Simulation summary

La4Pd3Rh [Cm]
functional: PBEsol
computed bandgap: 0.0 eV

hafnium triselenide [P21/m]
functional: rVV10
cell parameter a: 5.475 Å
b lattice parameter: 3.775 Å
lattice parameter c: 9.519 Å
expt.: a = 5.379 Å (295 K, powder X-ray diffraction, on the paper's own axes)

Fe2Co2Ni [R3m], (11-20) face, film 3.7 angstroms in thickness
functional: PBEsol
total magnetic moment per atom: 1.9 Bohr magnetons per atom

TiPdNiAu [I-4m2], (100) face, film 5.8 angstroms in thickness
functional: HSE06
computed bandgap: 0.0 eV

Sr2Zn3 [Cmce]
functional: r2SCAN
cell parameter a: 5.602 Å
b lattice parameter: 10.94 Å
lattice parameter c: 8.433 Å
calculated density: 4.773 g/cc
⟨d_NN⟩: 2.927 Å
min. internuclear distance: 2.683 Å

Ti8C5 [R-3m], Br substituting for C (site 2 of 3), 1 in 10
functional: HSE06
DOS near E_F (about ±0.4 eV): 0.325 states/eV per atom

CdHg3Zn4S8 [P3m1], neutral Zn vacancy (site 4 of 4), 48-atom cell, from the pure elements
functional: PBEsol
ΔE_f: 3.6 eV

Ca3Sc2HfAs6 [C2/m], (010) face, film 5.9 angstroms in thickness
functional: r2SCAN
⟨d_NN⟩: 2.734 Å
separation of the film's two opposite outermost atomic planes: 4.236 Å
min. internuclear distance: 2.639 Å

ScZrGa4 [Imm2], (010) surface, 9.8 Å film
functional: r2SCAN
DOS near E_F (about ±0.2 eV): 0.410 states/eV per atom

Mg14InSn [P4/mmm], neutral N at an interstitial site, 32-atom cell, chemical potentials of the pure elements
functional: r2SCAN
ΔE_f: -1.7 eV

Nb3Ni2 [I4/mmm]
functional: PBEsol
bulk elastic modulus: 198 GPa

Ba2CN2Br2 [C2/m], (010) face, film 11.5 angstroms in thickness
functional: HSEsol
CBM depth below vacuum: 1.3 eV

Ba2ZnAl2 [Immm], (010) face, film 13.7 angstroms in thickness
functional: HISS+SOC
workfunction: 3.1 eV

NbS2H, P substituting for S in a sheet, 1 in 18
functional: r2SCAN
computed max. energy gap near E_F: 1.694 eV
computed gap between the highest occupied and lowest unoccupied levels: 0.508 eV

Ni5Si3 [P63/mcm]
functional: AM05
DOS near E_F (about ±0.4 eV): 0.373 states/eV per atom

NbRh [Pmma], (110) face, film 7.8 angstroms in thickness
functional: r2SCAN
computed bandgap: 0.0 eV
expt.: bulk NbRh (phase not stated): band gap = 0 eV (a metal, no gap)